Simulation summary

Q: What does DD-RSH-CAM give for SrCaAg4S4 (C2/m) (same cell size and shape as BaCaAg4S4)?
A: The calculated smallest direct gap is 2.163 eV.

Q: What does HSE06+D3(BJ) give for Zr3S3Se2Te (R3)?
A: The calculated smallest direct gap is 1.592 eV.

Q: What does r²SCAN give for Cs2SrMg2S4 (C2/m) (-1.6% (001) biaxial strain)?
A: The calculated smallest direct gap is 3.369 eV.

Task: estimate the r²SCAN result for BaSrCa2O2Te2 (P3m1) (+3.6% biaxial strain in the (0001) plane, other dimensions held).
Answer: calculated smallest direct gap 2.486 eV

Q: What does r2SCAN+rVV10 give for CaGa2S2Se2 (Cccm) (same cell size and shape as SrGa2S2Se2)?
A: The calculated smallest direct gap is 2.602 eV.

Q: What does LDA give for BeZn2S2Se (P3m1)?
A: The calculated smallest direct gap is 1.778 eV.

Q: What does HISS+SOC give for K2CsNbO4 (I-4)?
A: The calculated smallest direct gap is 5.721 eV.

Q: What does r²SCAN give for ordered In0.5Ga0.5Sb (Pmn21) (remark: doubtful: the gap is so narrow that the bands may be crossed or inverted)?
A: The calculated smallest direct gap is 0.017 eV.
When In0.5Ga0.5Sb (alloy, F-43m) is measured, the band gap is 0.34 eV.

Task: estimate the WC result for ordered Mg0.5Zn0.5O (Cmmm) (-1.5% (001) biaxial strain).
Answer: calculated smallest direct gap 1.970 eV
In experiments on Mg0.5Zn0.5O (alloy, P63mc), the band gap is 4.5 eV (film).

Q: What does CAM-B3LYP give for MgTl2SiSe4 (I-42m) (+2% biaxial strain in the (001) plane)?
A: The calculated smallest direct gap is 3.627 eV.

Q: What does r2SCANh give for chalcopyrite BeSiN2?
A: The calculated smallest direct gap is 4.931 eV.

Task: estimate the r2SCAN50 result for Na3P (P6/mmm).
Answer: calculated smallest direct gap 2.712 eV

Task: estimate the HSE06 result for wurtzite CdTe (external pressure of 4 GPa).
Answer: calculated smallest direct gap 1.846 eV
In the lab, CdTe (P63mc) shows a band gap of 1.47 eV (film, UV-Vis absorption).

Q: What does PBEsol give for Y6MoO12 (R-3) (shear strain of +4.5% between the [11-20] and [1-100] directions)?
A: The calculated smallest direct gap is 2.370 eV.

Task: estimate the HSE12s result for InGa2Al2N5 (I-4m2).
Answer: calculated smallest direct gap 2.808 eV

Task: estimate the SG4 result for ordered AlAs0.2Sb0.8 (R3m).
Answer: calculated smallest direct gap 0.371 eV

Q: What does r²SCAN give for orthorhombic GeS (Pnma) (+0.8% uniaxial strain along [001])?
A: The calculated smallest direct gap is 1.333 eV.
In experiments on unstrained GeS (Pnma), the smallest direct gap is 1.6 eV (single crystal, room-temperature absorption).

Q: What does HSE06 give for ordered Cs0.25K0.75H (I4/mmm) (external pressure of 4.5 GPa)?
A: The calculated smallest direct gap is 3.214 eV.

Task: estimate the PBEsol result for CaPbCdO2Cl2 (Cm).
Answer: calculated smallest direct gap 2.986 eV

Task: estimate the HSE06 result for spinel CdIn2O4 (-1% strain applied along the [001] axis).
Answer: calculated smallest direct gap 2.627 eV, energy relative to the unstrained cell 0.411 meV/atom and uniaxial stress, positive in tension -0.933 GPa

Task: estimate the r²SCAN result for Na2ThAs2 (P-3m1) (-1.2% (11-20) biaxial strain).
Answer: calculated smallest direct gap 1.875 eV

Q: What does evGW@r2SCAN give for MgSnSe2 (R-3m)?
A: The calculated smallest direct gap is 0.939 eV.

Q: What does GW (G0W0 from r2SCAN) give for AlTaO4 (C2/m)?
A: The calculated smallest direct gap is 6.797 eV.

Q: What does HSE06 give for ordered Si0.5Ge0.125Sn0.375 (Cm) (-3% strain along the [100] axis, no transverse cell relaxation) (remark: doubtful: the step to a band edge, which was taken from another method's bands, may not hold here)?
A: The calculated smallest direct gap is 0.320 eV.

Task: estimate the SCAN0 result for NaBaSb (F-43m).
Answer: calculated smallest direct gap 2.904 eV

Task: estimate the PBEsol result for Sc3GaAl2N6 (P-3m1) (same cell size and shape as Sc3InAl2N6).
Answer: calculated smallest direct gap 1.904 eV

Task: estimate the r2SCAN+rVV10 result for Be3CdSeTe3 (R3m).
Answer: calculated smallest direct gap 1.365 eV

Q: What does r2SCAN+D3(BJ) give for In2BiSbSe4Te2 (Cm)?
A: The calculated smallest direct gap is 0.778 eV.

Task: estimate the LDA result for Ca2ThS4 (Cmmm).
Answer: calculated smallest direct gap 2.290 eV

Q: What does HSE06 give for InGa5BAs7 (R3m) (-3% strain applied along the [0001] axis)?
A: The calculated smallest direct gap is 0.171 eV, the energy relative to the unstrained cell is 10.06 meV/atom and the uniaxial stress, positive in tension is -4.728 GPa.

Q: What does MGGAC give for InAl3BAs5 (R3m)?
A: The calculated smallest direct gap is 0.349 eV.

Q: What does r2SCAN+D3(BJ) give for CdAl2S4 (R-3m) (same cell size and shape as MgAl2S4)?
A: The calculated smallest direct gap is 2.159 eV.
In experiments on unstrained CdAl2S4 (tetragonal, I-4), the band gap is 4.2 eV (approximate).